{"compound": "Al2TaNbO8", "space_group": "Pnc2", "system": "neutral Al vacancy (site 2 of 2), 48-atom cell", "method": "DFT-r2SCAN", "mean outward shift of the defect site's first shell of neighbours [Å]": 0.162, "largest shift of a host atom [Å]": 0.267}
{"compound": "tungsten disulfide (WS2)", "system": "neutral W vacancy (VW) in a sheet, 36-atom cell", "method": "DFT-PBE", "theoretical widest gap near the Fermi level [eV]": 0.676, "theoretical gap between filled and empty levels [eV]": 0.265}
{"compound": "yttrium orthoaluminate (YAlO3)", "space_group": "R32", "system": "substitutional Ti on the Y site (TiY), 25% Ti", "method": "DFT (LDA)", "net spin moment of the cell [μB]": 1, "largest spin moment on one atom [μB]": 0.667}
{"compound": "Sc2InAlN4", "space_group": "R-3m", "system": "neutral N vacancy (VN) (next to 3 In and 3 Sc), 32-atom cell", "method": "DFT-PBEsol", "mean outward shift of the defect site's first shell of neighbours [Å]": 0.019, "largest shift of a host atom [Å]": 0.069}
{"compound": "InGa2Sb3(0 1 0)", "space_group": "Imm2", "system": "13.5 Å film", "method": "PET-MAD-S 1.6 (machine-learned potential)", "surface energy [J/m2]": 0.5}
{"compound": "orthorhombic copper germanium selenide(0 1 0)", "system": "17.8 Å film", "method": "DFT-PBEsol", "remark": "doubtful", "density of states within about 0.2 eV of the Fermi level [states/eV per atom]": 0.160}
{"compound": "titanium nitride (TiN)", "space_group": "P63/mmc", "system": "substitutional O on the N site (ON), 1 in 18", "method": "DFT-PBE", "remark": "doubtful: it includes the strain energy of another functional's geometry", "substitution energy [eV]": -2.0}
{"compound": "CdI2-type FeBr2", "space_group": "P-3m1", "system": "sheet, 4 layers", "method": "DFT (LDA)", "work function [eV]": 5.1}
{"compound": "rutile-type ruthenium dioxide", "method": "DFT-PBE", "density of states within about 0.4 eV of the Fermi level [states/eV per atom]": 0.643}
{"compound": "YSc4AlGaN7", "space_group": "Cm", "method": "DFT-PBEsol", "volume [Å³/atom]": 11}
{"compound": "RuNiGaAl", "space_group": "P4mm", "method": "PET-OMat-S (machine-learned potential)", "lowest optical phonon at the zone centre (negative if imaginary) [cm⁻¹]": 140.3}
{"compound": "ordered NiGe0.5Si0.5(1 0 0)", "space_group": "Pmn21", "system": "8.4 Å film", "method": "DFT-PBE", "theoretical band gap [eV]": 0.0}
{"compound": "MnSb2F12", "space_group": "P-1", "method": "rVV10", "remark": "doubtful", "hole mass (harmonic mean over directions) [m_e]": 4.612}
{"compound": "ordered InTe0.5Se0.5", "space_group": "Cm", "system": "two-dimensional (2D) nanosheet, 1 layer", "method": "HSE06@PBE", "remark": "doubtful", "ionization energy [eV]": 6.0}
{"compound": "zinc selenide (ZnSe)", "system": "thin (10-10)-oriented layer, about 14 Å thick, with Te for the outermost Se", "method": "DFT-PBE", "ionization energy [eV]": 4.7}
{"compound": "NaAgO(1 1 0)", "space_group": "F-43m", "system": "3.9 Å film", "method": "DFT-PBE", "remark": "doubtful: it includes the strain energy of another functional's geometry", "surface energy [J/m2]": 0.2}
{"compound": "ordered GaAs0.8Sb0.2(0 1 0)", "space_group": "Cm", "system": "4.1 Å film", "method": "DFT-PBE", "surface energy [J/m2]": 0.4}
{"compound": "ScGa2Al3N6", "space_group": "C2/m", "method": "DFT-PBE", "lattice constant a [Å]": 5.155, "lattice constant b [Å]": 8.948, "lattice constant c [Å]": 5.188, "density [g/cm³]": 5.131, "mean distance to the nearest neighbour [Å]": 2.052, "β of the conventional cell [°]": 109.1}
{"compound": "ordered Sn0.1Ge0.7Si0.2", "space_group": "Cm", "system": "neutral Sn vacancy (VSn), 40-atom cell, from the pure elements", "method": "SCAN", "remark": "doubtful: it includes the strain energy of another functional's geometry", "defect formation energy [eV]": 2.0}
{"compound": "Ga2AlP2As(0 1 0)", "space_group": "Cm", "system": "7.8 Å film", "method": "DFT (LDA)", "ionization energy [eV]": 5.5}
{"compound": "cubic strontium stannate", "space_group": "Pm-3m", "system": "substitutional Ni on the Sn site (NiSn), 1 in 8", "method": "DFT-PBE", "substitution energy [eV]": 3.7}
{"compound": "Ge4SnSiN8", "space_group": "R3m", "system": "neutral interstitial H (H_{i}), 28-atom cell, from the pure elements", "method": "DFT-r2SCAN", "remark": "doubtful: it includes the strain energy of another functional's geometry", "defect formation energy [eV]": 1.6}
{"compound": "LiYAlSi2", "space_group": "Imm2", "method": "DFT-PBE", "density of states within about 0.2 eV of the Fermi level [states/eV per atom]": 0.467}
{"compound": "TiV2MoSi8", "space_group": "Pmm2", "method": "DFT-PBE", "density of states within about 0.4 eV of the Fermi level [states/eV per atom]": 0.509}
{"compound": "Sc3InAlN5", "space_group": "I4mm", "method": "PET-OMat-S (machine-learned potential)", "volume [Å³/atom]": 11}
{"compound": "ordered Zr0.5Ti0.5Se2", "space_group": "P2/m", "system": "two-dimensional (2D) nanosheet, 1 layer", "method": "r²SCAN+SOC", "work function [eV]": 5.5}
{"compound": "ordered Sn0.5Ge0.5Se", "space_group": "Pmc21", "system": "two-dimensional (2D) nanosheet, 1 layer", "method": "DFT (LDA)", "remark": "doubtful", "electron affinity [eV]": 3.6}
{"compound": "A15 niobium-tin", "method": "DFT-PBE", "energy of formation [eV/atom]": -0.2, "experiment": "NbSn0.3333 (alloy, Pm-3n): formation enthalpy = -21.59 kJ/mol, or -0.1678 eV/atom (298 K, Knudsen effusion mass spectrometry at high temperature)"}
{"compound": "lanthanum cuprate (La2CuO4)", "space_group": "Fmmm", "method": "DFT-PBEsol", "density of states within about 0.4 eV of the Fermi level [states/eV per atom]": 0.188}
{"compound": "ordered Sn0.25Si0.25Ge0.5", "space_group": "P-4m2", "method": "DFT-PBEsol", "density of states within about 0.4 eV of the Fermi level [states/eV per atom]": 0.059, "energy of mixing from SiGe and SnGe in the F-43m structure [meV/atom]": 43.19}
{"compound": "In4Ga2P3SbAs2", "space_group": "Cm", "method": "MACE-MPA-0 (machine-learned potential)", "longitudinal speed of sound in a polycrystal [km/s]": 4.301, "transverse speed of sound in a polycrystal [km/s]": 2.270, "elastic Debye temperature [K]": 252.0}
{"compound": "GaAlB2N4(11-20)", "space_group": "P3m1", "system": "4.3 Å film", "method": "RPBE", "remark": "doubtful: it includes the strain energy of another functional's geometry", "surface energy [J/m2]": 0.8}